r2SCAN predicts that tetragonal Sc2Pt5In4 (No. 123) has a magnetization M of 0.00 Bohr magnetons per atom.
PBE predicts that MnFe2B (Pnma) has a mean atomic volume of 9.5 Å³/atom.
r2SCAN gives rhombohedral KTcF6 (No. 148) a heat of formation of -2.60 eV per atom.
r2SCAN gives hexagonal URhIn (No. 189) a hydrogen-induced volume expansion per H atom of 3.4 Å³.
r²SCAN+rVV10 with independent particles and HSE06's gap, where absorption reaches 1 per μm predicts that tetragonal Rb2PtI2Br4 (No. 139) (gap: HSE06, wavelength: 589, thickness: 500) (remark: by direct transitions alone, 0.74 eV above the indirect gap) has a photon energy at which the absorption coefficient reaches 1 μm⁻¹ of 2.13 eV.
r²SCAN+D4 gives monoclinic mercuric bromide (No. 12) a density ρ of 6.06 g cm⁻³ and a decomposition energy (negative if stable) of -133 meV/atom. Measurements on HgBr2 (rhombic, Cmc21) find a density of 6.109 g/cm³ (298 K).
r2SCAN predicts that Hf2FeNi (Fm-3m) has a site magnetic moment (max.) of 1.58 Bohr magnetons, a saturation magnetisation μ_0M_s of 0.27 T, a magnitude of the spin polarisation of the Fermi-level density of states of 20 % and an energy by which FM order is favored over the best competing order of 19 meV per magnetic atom.
HSE06 gives orthorhombic AgBS3 (No. 33) a calculated smallest valence-to-conduction band separation at the same k-point of 2.34 eV.
r2SCAN gives 4H-BaCrO3 (No. 194) a heat of formation of -2.65 eV per atom.
PBE predicts that cubic Lu2PtSn (No. 225) has a calculated E_gap of 0.00 eV.
evGW0 gives γ-calcium sulfate (No. 180) a calculated E_gap of 9.79 eV.
r2SCAN predicts that tetragonal NiIr4 (No. 87) has a site magnetic moment (max.) of 0.70 Bohr magnetons, a saturation magnetisation μ_0M_s of 0.20 T, a magnitude of the spin polarisation of the Fermi-level density of states of 23 % and an energy by which FM order is favored over the best competing order of 22 meV per magnetic atom.
r2SCAN gives tetragonal yttrium(III) telluride (No. 137) a density ρ of 5.87 g cm⁻³, a decomposition energy (negative if stable) of 65 meV/atom and a cohesive energy of 4.64 eV per atom.
r2SCAN gives Li2MgGa (Fm-3m) a mean atomic volume of 16.4 Å³/atom.
r2SCAN predicts that orthorhombic RuRh8 (No. 71) (spin-unpolarized) has a mean atomic volume of 13.7 Å³/atom.
r2SCAN gives cubic Yb2CdPb (No. 225) a compression modulus of 44 GPa.
HSE06 predicts that orthorhombic Al2VO4 (No. 74) has a calculated E_gap of 2.48 eV.
r2SCAN predicts that hexagonal Sc3CoRuGa4 (No. 174) (remark: the magnetic order is undecided) has a magnetization M of 0.00 Bohr magnetons per atom.
r²SCAN+rVV10 predicts that monoclinic CaCu3(OH)6Cl2 (No. 5) has a mean atomic volume of 11.1 Å³/atom.
r2SCAN predicts that monoclinic lutetium tantalate (No. 14) (spin-unpolarized) has a mean atomic volume of 11.3 Å³/atom. Experimentally, LuTaO4 (P2/c) has a volume of 11.92 Å³/atom (diffraction).
r²SCAN+rVV10 gives TiOF2 (P3121) a density ρ of 3.09 g cm⁻³, a decomposition energy (negative if stable) of -40 meV/atom and a cohesive energy of 5.97 eV per atom. As measured, TiOF2 (cubic, Pm-3m) has a density of 3.09 g/cm³ (X-ray diffraction).
HSE06 gives hexagonal Ba6N3Te (No. 176) a calculated E_gap of 0.00 eV.
r²SCAN+rVV10 predicts that tetragonal RbPaS3 (No. 140) has a magnetization M of 0.00 Bohr magnetons per atom.
r²SCAN+U predicts that tetragonal LuCoI4F (No. 112) has a calculated E_gap of 2.37 eV.
PBE gives ZrNbCo (Fddd) a magnetization M of 0.00 Bohr magnetons per atom.
r2SCAN gives KNaTl2S4 (P4/mcc) a magnetization M of 0.00 Bohr magnetons per atom.
r²SCAN+rVV10 gives monoclinic Ti5Sn2S12 (No. 10) a magnetization M of 0.00 Bohr magnetons per atom.
r2SCAN predicts that orthorhombic RbAuS (No. 51) has a density ρ of 5.70 g cm⁻³, a decomposition energy (negative if stable) of 35 meV/atom and a cohesive energy of 3.22 eV per atom.
r2SCAN predicts that hexagonal KZnAs (No. 187) has a calculated E_gap of 0.73 eV.
r²SCAN+rVV10 predicts that triclinic Ag17Te2 (No. 2) has a density ρ of 9.37 g cm⁻³, a decomposition energy (negative if stable) of 30 meV/atom, a cohesive energy of 3.10 eV per atom and a N(E_F) of 0.21 per eV per atom.
r2SCAN predicts that cubic Rb2LiCoF6 (No. 225) has a density ρ of 4.28 g cm⁻³, a decomposition energy (negative if stable) of -7 meV/atom and a cohesive energy of 4.09 eV per atom.
r2SCAN gives rhombohedral BaSc(BO3)(CO3) (No. 161) a magnetization M of 0.00 Bohr magnetons per atom.